Ti2Cr2C3 (C2/m, #12), (001) face, 4.8 Å thick; DFT (PBEsol); γ_surf 2.61 J m⁻²
Pd12In3Sb (P4/mmm, #123), neutral Va_In (site 2 of 2), 32-atom cell, chemical potentials of the pure elements; PET-OMat-S (machine-learned potential); formation energy 3.21 eV
MnIr3Al2 (P-3m1, #164), (10-10) face, 7.3 Å thick; PBEsol+DMFT; maximum PM-phase persistent d-shell moment 3.434 μ_B; largest instantaneous d-shell moment m_inst 3.629 μ_B
BaYCo2O5 (P4/mmm), neutral Ba vacancy, 36-atom cell; DFT (r2SCAN); density of states within about 0.4 eV of the Fermi energy 0.419 states/eV per atom; spin polarisation near the Fermi level -51.06 %; total spin magnetic moment of the cell 25.73 μ_B; maximum local spin moment 2.681 μ_B
CaMn2Bi2 (P2_1/m, #11); DFT (PBEsol) (remark: not the ground state); density of states within about 0.2 eV of the Fermi energy 0.673 states/eV per atom; spin polarisation near the Fermi level -14.46 %; maximum local spin moment 3.499 μ_B [observed: CaMn2Bi2 (trigonal CaAl2Si2-type, P-3m1): ordered moment 3.85 μB (for Mn, neutron diffraction)]
Ba2Cu3O5 (Immm, #71), (010) face, 7.9 Å thick; DFT-LDA (remark: doubtful: it includes the strain energy of another functional's geometry); γ_surf 1.16 J m⁻²
IrAsTe (P2_1/c, #14), (001) face, 12.4 Å thick; TM; electron affinity (EA) 4.55 eV
CaLa2CBi (P4/mmm, #123), B_C, 25% B substitution; r2SCAN+SOC; density of states within about 0.4 eV of the Fermi energy 0.507 states/eV per atom
IrPt4Pd3 (C2/m), neutral Pd-on-Ir antisite, 32-atom cell; r2SCAN+D3(BJ)+SOC; density of states within about 0.4 eV of the Fermi energy 1.344 states/eV per atom
Cr5B2P (Fmmm), Sb substituting for Cr (9-fold site), 1 in 20; DFT (r2SCAN); energy of substitution 5.02 eV
V3CoNi2Si3 (P3m1), neutral Si vacancy (site 2 of 3), 36-atom cell; DFT (PBEsol); density of states within about 0.4 eV of the Fermi energy 0.884 states/eV per atom; spin polarisation near the Fermi level 0.66 %; total spin magnetic moment of the cell 0.770 μ_B; maximum local spin moment 0.267 μ_B
D0a Cu3Al, Ni_Cu (site 2 of 2), 1 of 24 replaced; DFT (PBEsol); density of states within about 0.4 eV of the Fermi energy 0.317 states/eV per atom
V3W3Mo (P-1, #2); DFT (PBEsol); ΔHf -0.09 eV per atom
YRhAu2 (P4/mmm, #123), Sr_Y, 1 of 8 replaced; DFT (r2SCAN) (remark: doubtful); energy of substitution 1.52 eV
Zr3S2Se4 (P3m1); MACE-MPA-0+D3(BJ) (machine-learned potential); elastic constant C44 8.58 GPa; Poisson's ratio νH in the Hill approximation 0.233
Ba2MgAg2 (P4/mbm, #127); DFT (r2SCAN); a-axis length 8.559 Å; unit-cell edge length c 4.607 Å